Simulation summary

formula & space group & system & functional & remark & result & expt. \\
\hline
NbAu4 & I4/m & - & HSE06 hybrid DFT & - & formation energy per atom 0.01 eV/atom & - \\
InAl3P3Sb & P3m1 & - & rev-vdW-DF2 & - & theoretical E_gap 0.30 eV & - \\
SrMg2NSb & P4/mmm & - & N12 & - & V/N 19.9 Å3/atom & - \\
MgGa2Se4 & P-42m & - & HSE06 hybrid DFT & - & theoretical E_gap 2.22 eV & MgGa2Se4 (defect chalcopyrite-like, tetragonal, I-4): band gap = 2.96 eV (powder, 300 K, UV-Vis-NIR diffuse reflectance) \\
ThCr2Si2-type LaNi2As2 & - & ε_biax = +0.75% in the (001) plane & r2SCAN-L & - & V/N 17.5 Å3/atom & - \\
scheelite-type LuVO4 & I41/a & +3% shear strain between [100] and [001] & PET-OMat-S (machine-learned potential) & - & energy difference ΔE with respect to the unstrained lattice 1.698 meV/atom; shear stress component 1.578 GPa & - \\
PdPtH6 & R-3 & ε_biax = +0.8% in the (10-10) plane & SevenNet-l3i5 (machine-learned potential) & - & minimum optical phonon frequency ω_min at the Γ point (imaginary modes negative) -441.5 1/cm & - \\
NbNi2Mg & P4/mmm & - & r2SCAN meta-GGA & - & ρ 6.535 g/cm³; mean nearest-neighbour distance 2.623 angstrom; cell parameter a 3.098 angstrom; c 6.210 angstrom; average Mg-site bond length (14 nearest neighbors) 2.946 angstrom & - \\
SrIrZnCd & Cm & - & r2SCAN meta-GGA & - & avg. distance from Cd to its 6 NNs 2.695 angstrom & - \\
L10 PtPd & - & fixed MnPd cell & DFT-LDA & - & electronic density of states near the Fermi level (within about 0.4 eV) 1.119 states/eV per atom & - \\
SrInAlGe2 & P3m1 & - & HISS & without LO-TO splitting & maximum zone-center phonon frequency (no LO-TO splitting) 281 1/cm & - \\
GaIn4N5 & Imm2 & - & PET-OMat-S+D3(BJ) (machine-learned potential) & - & formation energy per atom -0.13 eV/atom & - \\
In2STeSe & Cc & - & DFT-LDA & doubtful: it includes the strain energy of another functional's geometry & formation energy per atom -0.41 eV/atom & - \\
Hg2Cd2SeTe3 & Fmm2 & - & r2SCAN meta-GGA & - & minimum optical phonon frequency ω_min at the Γ point (imaginary modes negative) 20.97 1/cm; Tr(κL)/3 at 300 K 1.014 W m⁻¹ K⁻¹; isotopically pure lattice thermal conductivity κ_pure at 300 K, averaged over x, y and z 1.016 W m⁻¹ K⁻¹ & - \\
Ti2Cd & C2/m & - & HSE06 hybrid DFT & doubtful: the average over energy may be far from the value at the Fermi level itself, and can even change the other way & electronic density of states near the Fermi level (within about 0.4 eV) 0.396 states/eV per atom & - \\
Cs3SeO4H & P-43m & - & mBEEF & - & me* 0.69 m0 & - \\
KLiCdS2 & P2/c & - & r2SCAN meta-GGA & - & me* 0.31 m0 & - \\
SrZn2F6 & C2/m & ε_biax = +2.4% in the (001) plane & DFT (PBEsol) & - & minimum optical phonon frequency ω_min at the Γ point (imaginary modes negative) 76.84 1/cm; average high-frequency dielectric constant 2.270; zero-frequency electronic refractive index (directional average) 1.507 & - \\
BaSrN6Cl2 & Pm & - & SevenNet-0 (machine-learned potential) & - & formation energy per atom -0.97 eV/atom & - \\
Ga4PSb3 & R3m & - & DFT (PBEsol) & - & electronic density of states near the Fermi level (within about 0.2 eV) 0.045 states/eV per atom & - \\
AgZnVO4 & I-4 & - & DFT (PBEsol) & - & me* 1.35 m0 & - \\
NaLiIn2Te4 & I-4 & - & HSE06 hybrid DFT & - & V/N 36.0 Å3/atom & - \\
Pb3Mg2S3Se2 & R3m & - & r2SCAN meta-GGA & - & formation energy per atom -0.99 eV/atom & - \\
Gd2Si2O7 & C2/m & +1.5% biaxial strain in (100), no Poisson relaxation & mTASK & - & magnetic moment per atom 1.27 μB/atom & - \\
CoGa2Se4 & I-42m & - & HISS & - & max. atomic spin moment ms 2.642 Bohr magnetons & - \\
CsSbS2 & R-3m & - & MACE-MPA-0 (machine-learned potential) & without LO-TO splitting & maximum zone-center phonon frequency (no LO-TO splitting) 226 1/cm & - \\
CsRbV2N4 & F-43m & +2% uniaxial strain along [110], other dimensions held & DFT (PBEsol) & - & energy difference ΔE with respect to the unstrained lattice 3.750 meV/atom; σ_uniaxial (tensile > 0) 3.384 GPa & - \\
Hf8Fe3Ni & P422 & - & HSEsol & - & V/N 17.6 Å3/atom & - \\
Ca2NiPtGa & Imm2 & - & r2SCAN meta-GGA & - & d_max from Ca to its first coordination shell 3.558 angstrom & - \\
K2N3I & P4/mbm & - & r2SCAN meta-GGA & - & me* 0.73 m0 & - \\
K2PI5 & I4mm & - & SevenNet-l3i5 (machine-learned potential) & - & K0 9 GPa & - \\
Ag3PdNi & P2/m & - & SevenNet-0 (machine-learned potential) & - & speed of sound (shear waves, polycrystal) 1.692 km/s; θD^el 226.4 K & - \\